{"compound": "Zr2N2Te", "space_group": "Immm", "method": "PET-OMAD-S (machine-learned potential)", "V/N [Å^3/atom]": 19}
{"compound": "tetragonal RhNi4", "space_group": "#139", "method": "DFT-PBEsol", "V/N [Å^3/atom]": 11}
{"compound": "LaAu3O4", "space_group": "Pm-3n", "method": "DFT-HSE06", "V/N [Å^3/atom]": 15}
{"compound": "tetragonal CoCuAuNi2", "space_group": "#99", "system": "-0.8% (001) biaxial strain", "method": "DFT-PBEsol", "V/N [Å^3/atom]": 12}
{"compound": "tetragonal ordered SrZn2Ge0.5Si1.5", "space_group": "#115", "system": "+1% (001) biaxial strain", "method": "DFT-PBEsol", "V/N [Å^3/atom]": 19}
{"compound": "Au6InGe", "space_group": "I4/mmm", "method": "DFT-PBEsol", "V/N [Å^3/atom]": 18}
{"compound": "Sc3SiSe2", "space_group": "C2/c", "method": "DFT-PBEsol", "V/N [Å^3/atom]": 20}
{"compound": "LiSc4Ru2", "space_group": "R-3m", "method": "DFT-PBEsol", "V/N [Å^3/atom]": 18}
{"compound": "zinc blende indium antimonide", "measured": "volume = 34.12 Å³/atom (diffraction)", "method": "SCAN", "V/N [Å^3/atom]": 34}
{"compound": "BiPOS2", "space_group": "P4/nmm", "method": "r²SCAN+D3(BJ)", "V/N [Å^3/atom]": 18}
{"compound": "triclinic C3F6", "space_group": "#2", "method": "r²SCAN+D3(BJ)", "V/N [Å^3/atom]": 12}
{"compound": "body-centered cubic strontium", "system": "+1.5% (111) biaxial strain", "measured": "unstrained Sr (Fm-3m): volume = 56.32 Å³/atom (diffraction)", "method": "DFT-r2SCAN", "V/N [Å^3/atom]": 57}
{"compound": "tetragonal TiMoCo4Ag2", "space_group": "#115", "method": "MACE-MPA-0 (machine-learned potential)", "V/N [Å^3/atom]": 14}
{"compound": "monoclinic C7H5IO2", "space_group": "#4", "system": "P = 4.5 GPa", "measured": "C7H5IO2 (P21) at ambient pressure: volume = 11.98 Å³/atom (153 K, diffraction)", "method": "PET-OMat-S+D3(BJ) (machine-learned potential)", "V/N [Å^3/atom]": 10}
{"compound": "tetragonal RuCu3Ga5", "space_group": "#119", "system": "P = 10 GPa", "method": "CHGNet 0.3.0 (machine-learned potential)", "remark": "doubtful: it relaxed to a cell whose proportions differ from the given one's by over 8%", "V/N [Å^3/atom]": 15}
{"compound": "trigonal La6Co2Pd", "space_group": "#162", "system": "67% unlike-species pairs, P-31m ordering", "method": "MACE-MPA-0 (machine-learned potential)", "V/N [Å^3/atom]": 33}
{"compound": "Hf6NO", "space_group": "R-3", "method": "DFT-PBEsol", "V/N [Å^3/atom]": 17}
{"compound": "orthorhombic CsGaSe2", "space_group": "#71", "system": "P = 8 GPa", "method": "DFT-HSE06", "V/N [Å^3/atom]": 26}
{"compound": "monoclinic Sc2In2Al3N7", "space_group": "#8", "system": "-0.8% [010] uniaxial strain", "method": "CHGNet 0.3.0+D3(BJ) (machine-learned potential)", "V/N [Å^3/atom]": 11}
{"compound": "cubic Na9PTe3", "space_group": "#221", "method": "PET-OMat-S (machine-learned potential)", "V/N [Å^3/atom]": 29}
{"compound": "cubic Mg6Si2NF", "space_group": "#225", "system": "+0.8% (111) biaxial strain", "method": "SG4", "V/N [Å^3/atom]": 16}
{"compound": "HfV3Cd2C2", "space_group": "P3m1", "method": "DFT-r2SCAN", "V/N [Å^3/atom]": 14}
{"compound": "hexagonal Nb4Li3", "space_group": "#191", "method": "r²SCAN+rVV10", "V/N [Å^3/atom]": 16}
{"compound": "orthorhombic InAl5P6", "space_group": "#21", "system": "-0.75% (001) biaxial strain", "method": "GFN1-xTB (tight binding)", "V/N [Å^3/atom]": 22}
{"compound": "tetragonal FeCo2Ga3", "space_group": "#123", "system": "+2% (001) biaxial strain", "method": "SevenNet-0 (machine-learned potential)", "V/N [Å^3/atom]": 12}
{"compound": "trigonal Ba3Mg2Cu2As4", "space_group": "#164", "method": "DFT-HSE06", "V/N [Å^3/atom]": 26}
{"compound": "hexagonal HfTaAl", "space_group": "#194", "method": "vdW-DF", "V/N [Å^3/atom]": 19}
{"compound": "tetragonal HfPdAg", "space_group": "#107", "method": "DFT-PBEsol", "V/N [Å^3/atom]": 17}
{"compound": "KRbU2O6", "space_group": "Fm-3m", "system": "+3% uniaxial strain along [111]", "method": "LDA+U", "V/N [Å^3/atom]": 16}
{"compound": "tetradymite-type Bi2Te2Se", "system": "+0.75% [1-100] uniaxial strain", "method": "rVV10", "V/N [Å^3/atom]": 34}
{"compound": "H4Hg2N2BrCl", "space_group": "Pmm2", "system": "-2.4% biaxial strain in the (001) plane", "method": "PET-OMAD-S (machine-learned potential)", "V/N [Å^3/atom]": 15}
{"compound": "orthorhombic V3Cu", "space_group": "#65", "method": "DFT-PBEsol", "V/N [Å^3/atom]": 13}